First-principles data

compound & symmetry & experimental value & functional & mean atomic volume [Å³/atom] \\
\hline
tetragonal perovskite sodium metatantalate & - & NaTaO3 (Pnma): volume 12.54 Å³/atom (diffraction) & r2SCAN & 11.9 \\
Na5Ni2Sn5As6 & P3m1, no. 156 & - & r2SCAN & 24.0 \\
Ca2YNbO6 & P21, no. 4 & - & r2SCANh & 12.9 \\
TaV3B6C2 & P6/mmm, no. 191 & - & r2SCAN & 8.2 \\